Computed values

Formula  Space group  Case  Method  Remark  Heat of formation [eV atom⁻¹]  observed
rock-salt magnesium selenide  Fm-3m, no. 225  -  vdW-DF  -  -1.37  formation enthalpy = -293 kJ/mol (powder, tabulated experimental enthalpy)
InGaS<sub>3</sub>  R32, no. 155  -  SevenNet-l3i5 (machine-learned potential)  -  -0.48  -
MoReS<sub>2</sub>Te<sub>2</sub>  Cm, no. 8  2D sheet, 1 layer  vdW-DF-cx  doubtful: it includes the strain energy of another functional's geometry  -0.21  -
BiSbI6  R3  -  PBE+D3(BJ)  -  -0.74  -